DFT results

| crystal | space group | functional | mean atomic volume [Å³ per atom] | measured |
|---|---|---|---|---|
| KTbSe2O8 | P-3 | r²SCAN | 17.0 | - |
| CaRhIn4 | Cmcm | r²SCAN | 23.2 | - |
| Ti3MgLa2Ba2O12 | P-3 | r²SCAN | 12.5 | - |
| ZnPdSc2 | Fm-3m | r²SCAN | 18.2 | - |
| AlNbMn2 | Fm-3m | r²SCAN | 15.0 | - |
| Cu2MgLaGe2 | P-3m1 | r²SCAN | 18.5 | - |
| NbV6Mo | Amm2 | r²SCAN | 14.3 | - |
| ScCoNiAl | F-43m | r²SCAN | 13.6 | - |
| PbCu2(SeO3)2Br2 | Cmcm | r²SCAN | 17.9 | - |
| Ag3K4O6 | C2/m | r²SCAN | 18.6 | - |
| LaIrAuAl5 | Imm2 | r²SCAN | 18.9 | - |
| La4PSe3 | Cmmm | r2SCAN+rVV10 | 28.0 | - |
| Sn2Ag3Mg2 | Immm | r²SCAN | 21.2 | - |
| Mg2Pt3Ge | P63/mmc | r²SCAN | 16.5 | - |
| RhTi3C | Imma | r²SCAN | 14.0 | - |
| Sc2Ni | P-62m | r²SCAN | 18.8 | - |
| SnGa3Sr | Imm2 | r²SCAN | 23.8 | - |
| SnCr2Rb2Se6 | C2/m | r2SCAN+rVV10 | 27.2 | - |
| LiRa2ReO6 | Fm-3m | r²SCAN | 14.2 | - |
| ZnIr5Mg6 | Cmmm | r²SCAN | 15.0 | - |
| Al6Cu5Pd | Cmmm | r²SCAN | 13.1 | - |
| PuKRbO4 | Cmcm | r²SCAN | 18.1 | - |
| C7H16N2O4 | P21 | r2SCAN+rVV10 | 7.8 | - |
| Cu4O(AsO4)2 | P-1 | r2SCAN+U | 12.1 | volume 12.00 Å³/atom (diffraction) |
| TlRa2Cu2CmO7 | Pmm2 | r2SCAN+U | 15.4 | - |
| Al3AuLa2 | P63/mmc | r²SCAN | 21.9 | - |
| Sn3Ni4MgSr2 | P-4m2 | r²SCAN | 20.6 | - |
| AgV2P3O11 | C2/c | r2SCAN+U | 11.7 | - |
| PuSc2Cl6 | C2/m | r2SCAN+rVV10 | 24.2 | - |
| Ag4TeF10 | I4/m | r²SCAN | 13.7 | - |
| Cu3Sn | Pm-3m | r²SCAN | 14.0 | Cu3Sn (Cmcm): volume 14.29 Å³/atom (293 K, diffraction) |
| Pu3InLi3S8 | R-3m | r²SCAN | 22.1 | - |